Simulation summary

Crystal, Symmetry, System, Method, Result, experiment
rhombohedral BaSnO₃, "R3̄, rhombohedral", at 5 GPa, DD-RSH-CAM, calculated minimum direct band gap 6.392 eV, "BaSnO3 (cubic perovskite, Pm-3m) at ambient pressure: smallest direct gap 3.1 eV (single crystal, optical transmission)"
monoclinic Tl₃AsSeS₂, "Cm, monoclinic", -, optB88-vdW, calculated minimum direct band gap 0.757 eV, -
monoclinic RbZn₂I₅, "C2, monoclinic", -, AM05, calculated minimum direct band gap 3.104 eV, -
tetragonal Mg₂AgAlTe₄, "I4̄2m, tetragonal", "-1.5% biaxial strain in (100), no Poisson relaxation", HSE06, calculated minimum direct band gap 2.744 eV; mh* (harmonic average over directions) 0.469 mₑ; E_strained − E_unstrained 3.872 meV atom⁻¹; half-trace of the in-plane stress tensor (compression negative) -1.420 GPa, -